Calculated properties

Within MACE-MPA-0 (machine-learned potential), Hg₂Cd₂O₃S in P4/mmm is found to have a lowest ω_opt(Γ) (< 0 if imaginary) of -70.18 cm⁻¹.
Within PET-MAD-S 1.6 (machine-learned potential), barium zirconium antimonide (BaZrSb₆) in C2/m is found to have a lowest ω_opt(Γ) (< 0 if imaginary) of -61.66 cm⁻¹.
ordered AlP₀.₅As₀.₅ in R3m ((0001) in-plane biaxial strain of +1.2%) was studied in PET-MAD-S 1.6 (machine-learned potential), where its lowest ω_opt(Γ) (< 0 if imaginary) equals 90.43 cm⁻¹.
Within PET-OMat-S (machine-learned potential), 2H-metallic silver ((0001) in-plane biaxial strain of +1.5%) is found to have a lowest ω_opt(Γ) (< 0 if imaginary) of 72.78 cm⁻¹.
TiPI in P3m1 (at the lattice parameters of ZrPI) was studied in vdW-DF2, where its lowest ω_opt(Γ) (< 0 if imaginary) equals 71.24 cm⁻¹.
Within PET-MAD-S 1.6 (machine-learned potential), tantalum niobium carbide (TaNb₂C₃) in R32 is found to have a lowest ω_opt(Γ) (< 0 if imaginary) of 153.5 cm⁻¹.
C₅Si₇ in Cm was studied in GFN1-xTB (tight binding), where its lowest ω_opt(Γ) (< 0 if imaginary) equals 100.1 cm⁻¹.
Within GFN1-xTB (tight binding), Ga₄BAs₅ in R3m is found to have a lowest ω_opt(Γ) (< 0 if imaginary) of 36.03 cm⁻¹.
Within DFT-PBE, ordered Al₀.₅Ga₀.₅N in P3m1 (at the lattice parameters of AlInN₂) is found to have a lowest ω_opt(Γ) (< 0 if imaginary) of 179.2 cm⁻¹, an orientationally averaged electronic relative permittivity εr,∞ of 6.051 and a static refractive index n(0) averaged over directions of 2.460. Measurements on Al0.5Ga0.5N (alloy, P63mc) find an electronic permittivity of 4.4 (film, in the basal plane, infrared ellipsometry).
ordered Mg₀.₅Cd₀.₅F₂ in Cmmm ((010) in-plane biaxial strain of +3%, no out-of-plane cell relaxation) was studied in DFT-PBEsol (remark: doubtful), where its lowest ω_opt(Γ) (< 0 if imaginary) equals 87.15 cm⁻¹.
Within SevenNet-0+D3(BJ) (machine-learned potential), Ga₄Sb₃Bi in P4̄m2 is found to have a lowest ω_opt(Γ) (< 0 if imaginary) of 38.71 cm⁻¹.
strontium hydride chloride in P4/nmm was studied in PBE+D3(BJ), where its lowest ω_opt(Γ) (< 0 if imaginary) equals 100.2 cm⁻¹, its orientationally averaged electronic relative permittivity εr,∞ equals 3.584, its static refractive index n(0) averaged over directions equals 1.893 and its optical birefringence (extraordinary minus ordinary) equals -0.002.
Within DFT-PBE, wurtzite aluminium antimonide is found to have a lowest ω_opt(Γ) (< 0 if imaginary) of 47.32 cm⁻¹.
sodium chromium selenide (NaCrSe₂) in R3̄m was studied in DFT-PBEsol, where its lowest ω_opt(Γ) (< 0 if imaginary) equals 125.4 cm⁻¹.
Zn₅S₂Se₂Te in R3m was studied in Stillinger-Weber (force field), where its lowest ω_opt(Γ) (< 0 if imaginary) equals 45.02 cm⁻¹.
CuPt-ordered Ga₀.₅Al₀.₅As in R3m was studied in DFT-PBEsol, where its lowest ω_opt(Γ) (< 0 if imaginary) equals 63.94 cm⁻¹.
Within DFT-r2SCAN, thorium osmium boride (ThOs₂B₂) in Fddd is found to have a lowest ω_opt(Γ) (< 0 if imaginary) of 58.00 cm⁻¹.
Within GFN1-xTB (tight binding), titanium(III) nitride ((001) in-plane biaxial strain of +2.25%) is found to have a lowest ω_opt(Γ) (< 0 if imaginary) of 233.6 cm⁻¹.
AsPN2Cl4 in Cm was studied in PET-OMat-S+D3(BJ) (machine-learned potential), where its lowest ω_opt(Γ) (< 0 if imaginary) equals 35.96 cm⁻¹.
InGaSb2 in P3m1 (at 1 GPa) was studied in DFT (LDA), where its lowest ω_opt(Γ) (< 0 if imaginary) equals 30.54 cm⁻¹.
Within DFT-PBEsol, Li₂TaSbO₆ in R3̄ is found to have a lowest ω_opt(Γ) (< 0 if imaginary) of -64.60 cm⁻¹.
Within PET-OMAD-S (machine-learned potential), the Na-Sr-Hg compound NaSrHg₂ in Fm3̄m is found to have a lowest ω_opt(Γ) (< 0 if imaginary) of 44.74 cm⁻¹.
Within PBE+D3(BJ), 3R-tungsten(IV) sulfide in R3m is found to have a lowest ω_opt(Γ) (< 0 if imaginary) of 296.3 cm⁻¹.
Within DFT (LDA), the Bi-Pd compound Bi₂Pd in I4/mmm ((001) in-plane biaxial strain of -2.4%) is found to have a lowest ω_opt(Γ) (< 0 if imaginary) of 47.03 cm⁻¹.